Computed values

At the HSE06 level, BaAg2GeSe2S2 (space group C2) shows a calculated least direct gap of 1.36 eV and a calculated band gap with spin-orbit coupling of 1.33 eV.
At the HSE06 level, CeMgN2 (space group Pnma) shows a calculated least direct gap of 1.55 eV and a calculated band gap with spin-orbit coupling of 1.47 eV.
According to HSE06, NaMgBi (space group P4/nmm) has a calculated least direct gap of 0.74 eV, a calculated band gap with spin-orbit coupling of 0.12 eV and a calculated least direct gap with spin-orbit coupling of 0.12 eV.
Experiment gives Na4MgSi2Se6 (C2) a band gap of 2.85 eV (UV-vis-NIR diffuse reflectance) and a band gap of 2.85 eV (monoclinic). According to HSE06, Na4MgSi2Se6 (space group C2) has a calculated least direct gap of 3.78 eV and a calculated band gap with spin-orbit coupling of 3.70 eV.
According to HSE06, C7H4N2O2Se (space group P2_1) has a calculated least direct gap of 2.80 eV and a calculated band gap with spin-orbit coupling of 2.69 eV.
At the HSE06 level, Cs2UO2Br4 (space group P2_1/c) shows a calculated least direct gap of 3.45 eV, a calculated band gap with spin-orbit coupling of 3.11 eV and a calculated least direct gap with spin-orbit coupling of 3.11 eV.
At the HSE06 level, PdCrSbO6 (space group P4_2nm) shows a calculated least direct gap of 2.16 eV and a calculated band gap with spin-orbit coupling of 2.14 eV.
According to HSE06, RbNa2BO3 (space group Pmmn) has a calculated least direct gap of 5.11 eV and a calculated band gap with spin-orbit coupling of 4.85 eV.
At the HSE06 level, SrEuAuBi (space group F-43m) shows a calculated least direct gap of 0.62 eV.
According to HSE06, BaZnOSe (space group P3m1) has a calculated least direct gap of 2.95 eV, a calculated band gap with spin-orbit coupling of 2.82 eV and a calculated least direct gap with spin-orbit coupling of 2.82 eV.
According to HSE06, KCu2TeCl8 (space group P-1) has a calculated least direct gap of 0.90 eV and a calculated band gap with spin-orbit coupling of 0.89 eV.
According to r2SCAN+rVV10, Cs2ReI6 (space group Fm-3m) has a calculated least direct gap of 1.40 eV and a calculated band gap with spin-orbit coupling of 1.25 eV.
At the r2SCAN+rVV10 level, Rb2KSnBr5 (space group Cmc2_1) shows a calculated least direct gap of 2.50 eV and a calculated band gap with spin-orbit coupling of 2.20 eV.
According to HSE06, Cs2LiCl3 (space group Cmcm) has a calculated least direct gap of 6.63 eV and a calculated band gap with spin-orbit coupling of 6.59 eV.
According to HSE06, C10H9Br4N3Pt (space group P2_1/m) has a calculated least direct gap of 1.93 eV, a calculated band gap with spin-orbit coupling of 1.97 eV and a calculated least direct gap with spin-orbit coupling of 1.97 eV.
At the HSE06 level, CsGdCr2O8 (space group P-3m1) shows a calculated least direct gap of 4.05 eV.
At the HSE06 level, YVNi2Sn2 (space group Pmn2_1) shows a calculated least direct gap of 0.70 eV, a calculated band gap with spin-orbit coupling of 0.52 eV and a calculated least direct gap with spin-orbit coupling of 0.70 eV.
According to HSE06, AgMg2InTe4 (space group I-42m) has a calculated least direct gap of 2.05 eV, a calculated band gap with spin-orbit coupling of 1.79 eV and a calculated least direct gap with spin-orbit coupling of 1.79 eV.
At the HSE06 level, RbCm(SO4)2 (space group P2/c) shows a calculated least direct gap of 7.03 eV and a calculated band gap with spin-orbit coupling of 6.27 eV.
According to HSE06, Ba2U2O7 (space group Imma) has a calculated least direct gap of 3.63 eV.
According to HSE06, PON3H6 (space group P2_1/c) has a calculated least direct gap of 6.53 eV and a calculated band gap with spin-orbit coupling of 6.53 eV.
According to HSE06, Al2TiCl8 (space group P2_1/c) has a calculated least direct gap of 3.17 eV.
According to HSE06, Li5Co2MnO8 (space group P1) has a calculated least direct gap of 2.77 eV.
At the HSE06 level, double perovskite NaBa2ReO6 shows a calculated least direct gap of 3.35 eV, a calculated band gap with spin-orbit coupling of 3.28 eV and a calculated least direct gap with spin-orbit coupling of 3.33 eV.